Calculated properties

Au₂GeS₃ (Fdd2, no. 43)
functional: DFT (LDA)
conduction-band effective mass: 0.38 m_e

AuInSb₂ (P4̄m2, no. 115)
functional: DFT (PBEsol)
elastic-constant Debye temperature T_D: 99.61 K

AlLaSc₂O₆ (R3, no. 146)
functional: DFT (PBE)
cell volume per atom: 12 Å^3/atom

AuCs₂PCl₆ (P4/mmm, no. 123)
functional: DFT (r2SCAN)
formation enthalpy: -1.2 eV per atom

hafnium germanate (P4̄m2, no. 115)
functional: SCAN
computed lowest direct band-gap energy E_dir: 1.732 eV

AuLaO₂ (R3̄m, no. 166)
functional: revPBE+D3(BJ)+U
minimum optical phonon frequency ω_min at the Γ point (imaginary modes negative): 80.73 cm⁻¹

Sr2InNbO6 (P4/mmm)
functional: SevenNet-l3i5 (machine-learned potential)
cell volume per atom: 14 Å^3/atom
experimental value: Sr2InNbO6 (P21/c): volume 13.35 Å³/atom (diffraction)

SnGe (F-43m), at 2 GPa
functional: r2SCAN+rVV10
cell volume per atom: 28 Å^3/atom

AlAgSeS (I2₁2₁2₁, no. 24)
functional: vdW-DF-cx
cell volume per atom: 23 Å^3/atom

tetragonal perovskite barium metatitanate
functional: GW (G₀W₀@PBE)
computed lowest direct band-gap energy E_dir: 3.665 eV
experimental value: smallest direct gap 3.05 eV (tetragonal, single crystal, 298 K, from k^2 extrapolation, optical absorption edge)

Zn₃SSeTe (P3m1, no. 156), +1.5% (0001) biaxial strain, out-of-plane dimension fixed
functional: GLLB-SC
computed lowest direct band-gap energy E_dir: 0.834 eV

Fe₆ZrSi₆ (P6/mmm, no. 191)
functional: PET-OMat-S (machine-learned potential)
remark: not the ground state; without LO-TO splitting
maximum zone-center phonon frequency (no LO-TO splitting): 473 cm⁻¹